Computed values

crystal, space group, case, experiment, method, remark, result
Zn2InPdBa, I4mm, -, -, r²SCAN, -, ΔHf -0.41 eV per atom
GaKGeS4, I-4, -, -, vdW-DF2, -, direction-averaged hole mass mh (harmonic mean) 2.294 m0; isotropic shear modulus μ (Hill approximation) 12.61 GPa; Hill Young's modulus EH 31.92 GPa; C11 45.21 GPa; C12 13.50 GPa
RuSe2, Pa-3, -, volume 17.41 Å³/atom (diffraction), PET-OMAD-S (machine-learned potential), -, atomic volume 17.2 Å³/atom
TiNbAl6, Cmmm, -, -, GGA-PBEsol, without LO-TO splitting, highest Γ-point phonon frequency 385 cm^-1
VWTiC3, P3m1, -, -, TPSS, -, DOS near EF (about ±0.2 eV) 0.479 states/eV per atom
AlMgCa, P-62m, -, -, r²SCAN, -, ΔHf -0.18 eV per atom
In2Pt, Fm-3m, "(111) biaxial strain, ε = -1.2%", -, DFT-LDA, -, softest optical mode frequency at q = 0 (negative if unstable) 149.6 cm^-1
SnGdC, P4/nmm, using the GdSnO cell parameters, -, HSE, without LO-TO splitting, highest Γ-point phonon frequency 449 cm^-1
Hf2BiNaO6, Imm2, -, -, GGA-PBEsol, without LO-TO splitting, highest Γ-point phonon frequency 785 cm^-1
rock-salt ScP, Fm-3m, -, -, DFT-LDA, -, bulk modulus B 110 GPa
Pd4Mo, R-3m, "ε_biax = +1.5% in the (0001) plane, all other strains zero", -, rSCAN, -, DOS near EF (about ±0.2 eV) 1.297 states/eV per atom
CuWTa2, Fm-3m, -, -, MS2, -, DOS near EF (about ±0.2 eV) 0.821 states/eV per atom; average band velocity magnitude at EF 3.525 10⁵ m/s
TiCoIrAl, Pmmm, -, -, r²SCAN, -, atomic volume 13.5 Å³/atom
IrSF, P3m1, -, -, DFT-LDA, -, softest optical mode frequency at q = 0 (negative if unstable) 252.1 cm^-1
HfAg2Rb2S4, C222, -, -, PET-OMat-S (machine-learned potential), -, bulk modulus B 21 GPa
AgAlS2, R-3m, -, "AgAlS2 (chalcopyrite, I-42d): band gap 3.13 eV", HSE, -, computed direct band gap 3.206 eV